First-principles data

Measurements on Ba2BiV3O11 (P21/c) find a volume of 15.39 Å³/atom (diffraction). Ba2BiV3O11 in P21/c was studied in r2SCAN, where its mean atomic volume equals 15.7 A^3/atom.